Calculated properties

* cubic CaAu4Sn12 (Im-3, no. 204), (100) surface: DFT (r2SCAN) electron work function 4.30 eV
* monoclinic Ba3Ag2S4 (C2/m, no. 12): an optimally tuned hybrid (PBE-based, with a spin-orbit correction) min. direct gap minus E_g (optimally tuned hybrid DFT) 0.00 eV
* trigonal Ba6CuAg (P-31c, no. 163), neutral vacant Cu site (Va_Cu): DFT (r2SCAN) total magnetic moment change ΔM upon vacancy formation 1.38 μ_B
* monoclinic Nd5Ta2O12 (C2/m, no. 12), (11-2) surface: DFT (r2SCAN) surface energy σ 0.89 J/m^2
* Ba2YCoO5 (P21/c): hybrid DFT (HSE06) computed direct gap E_g^dir 3.35 eV
* orthorhombic ordered Mg0.5Zn0.5O (Pna21, no. 33): hybrid DFT (HSE06) computed E_gap 3.87 eV [experiment: Mg0.5Zn0.5O (alloy, P63mc): band gap 4.5 eV (film)]
* hexagonal SrAgP (P63/mmc, no. 194), (10-12) surface: the study of adsorption in HSE06 (starting from r²SCAN's structures) hybrid-DFT (HSE06) adsorption energy for *O -0.21 eV, hybrid-DFT (HSE06) adsorption energy for *S -1.06 eV, ΔΔE_ads(O − S) from HSE06 hybrid DFT 0.85 eV
* Ag2In2SeS3 (C2), (001) surface: r²SCAN+rVV10 surface energy σ 0.52 J/m^2
* trigonal InGe2SbTe5 (P3m1, no. 156), ISPIN = 1: r²SCAN+rVV10 ΔE_f -0.15 eV/atom
* monoclinic Fe2S3 (Cc, no. 9): r²SCAN+rVV10 net spin moment 0.00 Bohr magnetons per atom
* LiRhGa2 (Fm-3m), (111) surface, slab: large: BEEF-vdW, on RPBE's structures BEEF-vdW carbon adsorption energy E_ads 3.369 eV, E_ads of CH3 (BEEF-vdW) 0.51 eV, difference in adsorption energies (C minus CH3) at the BEEF-vdW level 2.86 eV
* orthorhombic Mn5Fe (Cmmm, no. 65), (010) surface: DFT (r2SCAN) surface energy σ 1.84 J/m^2
* hexagonal Rh7B3 (P63mc, no. 186), (0001) surface: DFT (r2SCAN) surface energy σ 2.12 J/m^2
* InSbSi2Te6 (R3): r²SCAN+rVV10 shear modulus 14 GPa, Young modulus 36 GPa
* monoclinic BiInO4 (P2/c, no. 13): r²SCAN+rVV10 ρ 8.30 g/cm³, energy above the convex hull of competing phases 20 meV atom⁻¹, E_coh per atom 4.13 eV/atom
* rhombohedral MnNi4Ga3 (R-3m, no. 166): DFT (r2SCAN) shear modulus 53 GPa, Young modulus 144 GPa
* scheelite-type DyNbO4: hybrid DFT (HSE06) ρ 7.19 g/cm³, energy above the convex hull of competing phases -99 meV atom⁻¹
* orthorhombic MgSn2O5 (Cmcm, no. 63): DD-r²SCANH with spin-orbit coupling computed E_gap 5.10 eV
* CuGaGeTe4 (I-4), (101) surface: DFT (r2SCAN) surface energy σ 0.39 J/m^2
* rhombohedral Li5RhZn2 (R-3m, no. 166), neutral vacant Zn site (Va_Zn), zinc chemical potential at its upper limit: DFT (r2SCAN) formation energy E_f 0.87 eV
* orthorhombic MnAl3 (Pnma, no. 62), ISPIN = 1: DFT (r2SCAN) ΔE_f -0.07 eV/atom [experiment: MnAl3 (phase not stated): formation enthalpy -15.3 kcal/mol (298 K)]
* Sc4NiTe (Pnma): a learned potential, on slabs that it relaxed and DFT didn't area-weighted surface energy of the Wulff shape (MLIP-relaxed slabs, no DFT relaxation) 1.26 J/m^2, percentage area of the dominant form in the equilibrium habit, from slabs optimised with a machine-learned interatomic potential and not DFT 26 %, Wulff shape flatness (MLIP-relaxed slabs, no DFT relaxation) 1.057, elongation of the equilibrium crystal shape from slabs relaxed with a machine-learned potential rather than DFT 1.16, sphericity of the equilibrium crystal shape from slabs relaxed with a machine-learning potential rather than DFT 0.95
* α-Ta2C (P-3m1, no. 164): r²SCAN, quasi-harmonic to first order average linear CTE at 300 K (r2SCAN) 4.4 10⁻⁶/K, mean α_L (r²SCAN, 300–1000 K) 5.1 10⁻⁶/K, mode-averaged Grüneisen parameter at 300 K calculated with the r²SCAN functional 1.48, (∂P/∂T)_V at 300 K (r2SCAN) 3.55 MPa/K [experiment: linear thermal expansion coefficient 7.8 10⁻⁶/K]
* Ca3NiSn3 (C2/m), interstitial He: DFT (r2SCAN) binding energy (BE) of one additional He atom -0.80 eV, ΔV_rel(He_i) 5.1 Å^3, M_tot(host cell + one He atom) − M_tot(host cell) 0.00 μ_B